DFT results

Within r²SCAN, gallium nitride (#136) (remark: without LO-TO splitting) is found to have a maximum zone-center phonon frequency (no LO-TO splitting) of 750 cm^-1. In the lab, GaN (F-43m) shows a highest zone-centre phonon of 552 cm⁻¹.